DFT results

In the lab, Mg0.25Zn0.75O (alloy, wurtzite, P63mc) shows a band gap of 3.8 eV (film, 300 K, optical absorption). According to GW (G0W0@PBE), ordered Mg$_{0.25}$Zn$_{0.75}$O (P3m1) has a calculated minimum direct energy gap of 2.382 eV.
In experiments on unstrained Sb2SeTe2 (alloy, R-3m), the band gap is 0.24 eV (300 K, infrared transmission). At the r2SCAN+D3(BJ) level, Sb2SeTe2 (R3m) (+0.5% uniaxial strain along [1-100]) shows a calculated minimum direct energy gap of 0.235 eV.
In the lab, KI (rocksalt, Fm-3m) at ambient pressure shows a band gap of 6.3 eV (80 K, direct, Γ15(3/2)-Γ1 interband threshold, optical absorption). At the HSE06@PBE level, rock-salt potassium iodide (at 3 GPa) shows a calculated minimum direct energy gap of 5.258 eV.
In experiments on CdSnO3 (Pnma), the band gap is 3.0 eV (powder). At the DFT (PBE) level, cadmium metastannate (CdSnO$_{3}$) (Cm) shows a calculated minimum direct energy gap of 0.356 eV.
According to HSE06@PBE, WMoS3Se (P3m1) (+0.8% biaxial strain in the (0001) plane) has a calculated minimum direct energy gap of 1.269 eV.
At the DFT-LDA level, Hf$_{2}$SeSF$_{4}$ (P4/mmm) shows a calculated minimum direct energy gap of 1.159 eV.
Experimentally, unstrained ZnO (P63mc) has a band gap of 3.4 eV (0 K). At the hybrid DFT (HSE06) level, zinc monoxide (ZnO) (P4/mmm) (+2.4% biaxial strain parallel to (001), zero out-of-plane strain) (remark: doubtful: the step to a band edge, which was taken from another method's bands, may not hold here) shows a calculated minimum direct energy gap of 3.162 eV.
According to PBE0+D3(BJ)-ATM, AlSc$_{5}$N$_{6}$ (C2/m) has a calculated minimum direct energy gap of 2.386 eV.
In the lab, La2O3 (C-form, Ia-3) shows an optical gap of 5.6 eV (film, onset of strong absorption, UV absorption edge). According to DFT (PBEsol), hexagonal lanthanum sesquioxide (P-3m1) (-3% biaxial strain parallel to (0001), zero out-of-plane strain) has a calculated minimum direct energy gap of 3.816 eV.
In experiments on CdSe (P63mc), the band gap is 1.74 eV (hexagonal). At the HSE06@PBE level, wurtzite cadmium(II) selenide (P6$_{3}$mc) shows a calculated minimum direct energy gap of 1.472 eV.
At the HSE06@PBE level, CdZn2S3 (R3) (-2% biaxial strain in the (0001) plane) shows a calculated minimum direct energy gap of 2.593 eV.
According to HSE06@PBE, Al$_{2}$GaYN$_{4}$ (P-42m) (-1% axial strain in the [001] direction) has a calculated minimum direct energy gap of 3.809 eV.
According to DFT (PBEsol), MgCs$_{2}$H$_{2}$F$_{2}$ (I4/mmm) (+3% axial strain along [001] at fixed cross-section) has a calculated minimum direct energy gap of 3.553 eV.
According to DFT (PBE), TiSiO4 (F-43m) (at 1.5 GPa) has a calculated minimum direct energy gap of 4.439 eV.
At the RPBE level, Nb$_{2}$ScLaO$_{8}$ (I-4) shows a calculated minimum direct energy gap of 3.564 eV.
At the DFT (r2SCAN) level, Ga2Al3As5 (R3m) shows a calculated minimum direct energy gap of 1.569 eV.
According to PBEsol0, Sc3Ga2AlN6 (Cm) (+0.8% biaxial strain in the (100) plane) has a calculated minimum direct energy gap of 4.126 eV.
At the DFT (r2SCAN) level, a two-dimensional structure of Sb$_{2}$STe$_{2}$ (both in-plane lattice constants changed by +1.2%) shows a calculated minimum direct energy gap of 1.089 eV.
At the HSEsol level, Nb$_{2}$LiNaO$_{6}$ (R3) shows a calculated minimum direct energy gap of 4.513 eV.
At the HSE06@PBE level, tetragonal lanthanum oxide chloride (P4/nmm) (biaxial ε$_{∥}$ = +3%, (100) plane) shows a calculated minimum direct energy gap of 6.557 eV.
At the vdW-DF level, InSc$_{2}$YN$_{4}$ (I-4m2) (+2.4% biaxial strain parallel to (110), zero out-of-plane strain) shows a calculated minimum direct energy gap of 0.636 eV.
Measurements on unstrained W0.5Mo0.5S2 (alloy, 2H, P63/mmc) find a smallest direct gap of 1.94 eV (80 K, reflectance spectroscopy). According to DFT-LDA, ordered W$_{0.5}$Mo$_{0.5}$S$_{2}$ (P-6m2) (+2% axial strain in the [11-20] direction) has a calculated minimum direct energy gap of 1.460 eV.
According to hybrid DFT (HSE06), PbBaPI (Pmm2) has a calculated minimum direct energy gap of 1.307 eV.
At the HSE06@PBE level, HfSi$_{2}$N$_{4}$ (R3m) (biaxial ε$_{∥}$ = -1%, (11-20) plane) shows a calculated minimum direct energy gap of 3.662 eV.
Measurements on AlP (F-43m) find a smallest direct gap of 3.62 eV (experimental value from Madelung's handbook). At the DFT (r2SCAN) level, 2H-aluminum monophosphide shows a calculated minimum direct energy gap of 2.933 eV.
At the hybrid DFT (HSE06) level, Ti$_{2}$LaLiO$_{6}$ (I-42m) (at 1.5 GPa) shows a calculated minimum direct energy gap of 3.550 eV.
According to hybrid DFT (HSE06), Tl2Ga2SSe3 (P3m1) (at 1.5 GPa) (remark: doubtful: the step to a band edge, which was taken from another method's bands, may not hold here) has a calculated minimum direct energy gap of 0.551 eV.
At the DFT (PBEsol) level, a sheet of W2Te3S shows a calculated minimum direct energy gap of 1.235 eV.
At the optB88-vdW level, Sr2HfSnO6 (P4/mmm) (at 16 GPa) shows a calculated minimum direct energy gap of 3.792 eV.
At the DFT (PBE) level, Al$_{6}$PAs$_{3}$Sb$_{2}$ (P3m1) (biaxial ε$_{∥}$ = +1.6%, (10-10) plane) shows a calculated minimum direct energy gap of 0.190 eV.
At the PBE+D3(BJ) level, PbCdSeTe (Pmm2) shows a calculated minimum direct energy gap of 1.344 eV.
According to B3LYP, ScAl2GaO6 (R3) has a calculated minimum direct energy gap of 6.700 eV.